DFT results

We ran DFT (PBE) on InGaAsSb (space group Pmm2) (under uniaxial strain of +1% in the [010] direction) and found that its wavenumber of the lowest-lying optical phonon at the Brillouin zone centre (negative if imaginary) is 50.06 cm⁻¹.

When stannite Cu2ZnGeSe4 (space group I-42m) (at 4 GPa) is calculated with DFT-LDA, the V/N is 20.5 Å^3/atom. Experimentally, Cu2ZnGeSe4 (I-42m) at ambient pressure has a volume of 21.73 Å³/atom (diffraction).

When Sn2InN (space group P63/mmc) is calculated with MACE-MPA-0 (machine-learned potential), the bulk modulus is 46 GPa.

We ran GW (G0W0 from PBE) on MoSeTe (space group P6₃mc) and found that its computed lowest direct band-gap energy E_dir is 1.637 eV.

We ran DFT-LDA on LuLaO₃ (space group P3m1) and found that its computed lowest direct band-gap energy E_dir is 4.237 eV. When LuLaO3 (perovskite, Pnma) is measured, the optical gap is 5.6 eV.

We ran PET-OMat-S (machine-learned potential) on BiLiSbCl (space group R3m) (1 GPa) and found that its V/N is 32.2 Å^3/atom.

When 15R-SiC (space group R3m) (+2.4% biaxial strain in the (0001) plane) is calculated with PET-OMAD-S+D3(BJ) (machine-learned potential), the V/N is 10.6 Å^3/atom. In the lab, unstrained SiC (P3m1) shows a volume of 10.34 Å³/atom (diffraction).

We ran DFT (PBE) on TaAlO₄ (space group Cmc2₁) and found that its D_calc is 6.142 g/cc, its avg. NN distance rNN is 1.851 Å, its length of lattice vector a is 3.635 Å, its cell parameter along the b axis is 16.12 Å and its unit cell dimension c is 5.018 Å. As measured, TaAlO4 (alumotantite, Pbcn) has a density of 7.47 g/cm³.

When wurtzite BP ((0001) biaxial strain, ε = +1%) is calculated with GFN1-xTB (tight binding), the strain energy Es is 3.120 meV per atom and the mean in-plane normal stress in the tension-positive convention is 4.101 GPa.

We ran DFT (PBE) on Ta2AuAg (space group Pmmm) and found that its length of lattice vector a is 2.892 Å, its cell parameter along the b axis is 4.221 Å, its unit cell dimension c is 5.771 Å, its D_calc is 15.72 g/cc and its avg. NN distance rNN is 2.882 Å.

We ran DFT (PBEsol) on In3Ga2P3As2 (space group Imm2) (+1% biaxial strain in the (001) plane) and found that its strain energy Es is 1.356 meV per atom and its mean in-plane normal stress in the tension-positive convention is 0.929 GPa.

When Ti₃CaSr₂O₉ (space group Cmmm) (under uniaxial strain of -2% in the [010] direction) is calculated with DFT-LDA, the strain energy Es is 4.456 meV per atom and the axial stress under uniaxial loading (tensile positive) is -6.066 GPa.

We ran SevenNet-l3i5 (machine-learned potential) on SnAl₂O₅ (space group Pnma) and found that its GH is 55.45 GPa and its Hill-averaged Young's modulus is 145.1 GPa.

When baddeleyite-type HfO₂ is calculated with PET-MAD-S 1.6 (machine-learned potential), the V/N is 11.6 Å^3/atom. In the lab, it shows a volume of 11.53 Å³/atom (diffraction).

We ran DFT (PBE) on Au₃CsAsCl (space group P3m1) (remark: doubtful) and found that its average high-frequency dielectric constant is 9.953.

When ZnMnAsCl (space group Cm) is calculated with PBE+D3(BJ), the hole eff. mass (directional harmonic avg.) is 0.229 m₀ and the maximum spin magnetic moment on a single atom is 4.224 Bohr magnetons.